{"compound": "monoclinic RuWTi2O8", "space_group": "Cm, No. 8", "method": "LDA", "density of states within about 0.4 eV of the Fermi level [states/eV per atom]": 0.227}
{"compound": "monoclinic Pb3C2Ge", "space_group": "Cm, No. 8", "method": "MACE-MPA-0 (machine-learned potential)", "volume [Å³/atom]": 23}
{"compound": "TlCuO", "space_group": "Cmcm", "method": "PBEsol", "remark": "doubtful: the gap is so narrow that the bands may be inverted", "electron effective mass [m_e]": 0.13}
{"compound": "monoclinic SiO2", "space_group": "C2/c, No. 15", "system": "uniaxial strain ∥ [010]: -3%", "method": "PBEsol", "lowest optical phonon at the zone centre (negative if imaginary) [cm⁻¹]": 72.43, "mean electronic relative permittivity": 2.294, "long-wavelength refractive index (mean over directions)": 1.515, "lab value": "unstrained SiO2 (tridymite): refractive index 1.47 (at 589 nm); unstrained SiO2 (α-quartz, P3121): electronic permittivity 2.4"}
{"compound": "Mg5Zn3O8", "space_group": "R3m", "method": "PBE", "formation energy [eV/atom]": -2.1}
{"compound": "rhombohedral InAlPSb", "space_group": "R3m, No. 160", "system": "-1% isotropic strain within the (0001) plane", "method": "CHGNet 0.3.0 (machine-learned potential)", "remark": "doubtful: it relaxed to a cell whose proportions differ from the given one's by over 8%", "volume [Å³/atom]": 26}
{"compound": "orthorhombic SiSn", "space_group": "Imm2, No. 44", "method": "GFN1-xTB (tight binding)", "volume [Å³/atom]": 27}
{"compound": "C15 MgCu2", "method": "SevenNet-0 (machine-learned potential)", "formation energy [eV/atom]": -0.1, "lab value": "formation enthalpy -35 kJ/mol (by solution calorimetry in liquid aluminium)"}